When unstrained HfBaSi3O9 (P-6c2) is measured, a = 6.773, c = 10.005 Å (diffraction). According to r²SCAN, HfBaSi3O9 (P-6c2, no. 188) (biaxial ε_∥ = -0.8%, (0001) plane) has a lattice constant a of 6.709 Å, a lattice constant c of 10.08 Å, a density of 4.598 g/cm³, a mean distance to the nearest neighbour of 1.730 Å, a shortest distance from Ba to its first shell of neighbours of 2.757 Å and a longest distance from Ba to its first shell of neighbours of 2.757 Å.
According to GGA-PBEsol, Al2Zr5C3 (R-3m, no. 166) has a lattice constant a of 3.301 Å, a lattice constant c of 51.43 Å, a density of 5.605 g/cm³, a mean distance to the nearest neighbour of 2.423 Å, a shortest distance from C to its first shell of neighbours of 2.240 Å and a longest distance from C to its first shell of neighbours of 2.366 Å.
At the GGA-PBE level, Ni4GeAs8 (I41/a, no. 88) shows a lattice constant a of 11.65 Å and a lattice constant c of 6.692 Å.
According to r²SCAN, Ga6AsSb5 (Cm) has a lattice constant a of 18.61 Å, a lattice constant b of 4.291 Å, a lattice constant c of 8.581 Å, a density of 5.488 g/cm³, a mean distance to the nearest neighbour of 2.589 Å and a β of the conventional cell of 103.3 °.